DFT results

Formula, Space group, System, experiment, Functional, Remark, Result
In5Al2P7, P1, -, -, SCAN0, -, calculated largest energy gap near the Fermi level 3.091 eV; calculated energy gap between occupied and unoccupied states 3.091 eV
Pb2SnBr6, R-3m, "neutral Pb-on-Br antisite (site 2 of 3), 36-atom cell", -, DD-RSH-CAM, doubtful, calculated largest energy gap near the Fermi level 1.500 eV
Mg3Sn2ZnO6, Pm, "neutral O vacancy (next to 1 Mg and 3 Sn), 24-atom cell", -, GW (G0W0 from PBE), -, calculated largest energy gap near the Fermi level 1.013 eV; calculated energy gap between occupied and unoccupied states 1.013 eV
Hf5SSe9, "P3m1, no. 156", -, -, GGA-PBEsol, -, calculated largest energy gap near the Fermi level 0.414 eV; calculated energy gap between occupied and unoccupied states 0.414 eV
Cu2CdGeSe2Te2, "C2, no. 5", "Si at the Ge position, 1 in 4", -, HSE, -, calculated largest energy gap near the Fermi level 0.873 eV; calculated energy gap between occupied and unoccupied states 0.873 eV
Cu2CdSnTe4, "I-42m, no. 121", "Zn at the Cd position, 1 in 4", -, HSE, doubtful, calculated largest energy gap near the Fermi level 0.632 eV
InGa3PAs3, "Amm2, no. 38", -, -, HISS, -, calculated largest energy gap near the Fermi level 1.335 eV; calculated energy gap between occupied and unoccupied states 1.335 eV
GeS2, "P42/nmc, no. 137", -, GeS2 (phase not stated): band gap = 3.4 eV, DD-r2SCANH, -, calculated largest energy gap near the Fermi level 2.680 eV; calculated energy gap between occupied and unoccupied states 2.680 eV
Mg3Nb6O11, "P-3m1, no. 164", "Re at the Nb position, 1 in 12", -, HSE, -, calculated largest energy gap near the Fermi level 0.964 eV; calculated energy gap between occupied and unoccupied states 0.964 eV
TiO2-II, "Pbcn, no. 60", -, "TiO2 (Pbcn): band gap = 3.18 eV (powder, nanostructure, valence-loss EELS and UV-VIS diffuse reflectance)", HSE03, -, calculated largest energy gap near the Fermi level 3.978 eV; calculated energy gap between occupied and unoccupied states 3.978 eV
ZrTi2Sn2S10, "P3m1, no. 156", -, -, LDA, -, calculated largest energy gap near the Fermi level 0.312 eV; calculated energy gap between occupied and unoccupied states 0.312 eV
MgCd2Zn4S7, Cm, "neutral Zn-on-Cd antisite (site 2 of 2), 28-atom cell", -, AK13, -, calculated largest energy gap near the Fermi level 3.459 eV; calculated energy gap between occupied and unoccupied states 3.459 eV
orthorhombic perovskite ZnGeO3, -, "P at the O position (4-fold site), 1 in 24", -, HSE, -, calculated largest energy gap near the Fermi level 1.685 eV; calculated energy gap between occupied and unoccupied states 1.685 eV; total magnetic moment per cell 1 μ_B; highest spin moment of any atom 0.368 μ_B
VNbW2O10, "P4mm, no. 99", -, -, HSE, doubtful, calculated largest energy gap near the Fermi level 1.765 eV
ringwoodite (Mg2SiO4), -, "Zr at the Mg position, 1 in 8", undoped Mg2SiO4 (Pnma): optical gap = 8.4 eV (optical absorption and reflectivity), DSH, -, calculated largest energy gap near the Fermi level 5.461 eV; calculated energy gap between occupied and unoccupied states 3.332 eV
Sn3Ge3Se4Te2, Cm, -, -, HSE, -, calculated largest energy gap near the Fermi level 0.525 eV; calculated energy gap between occupied and unoccupied states 0.525 eV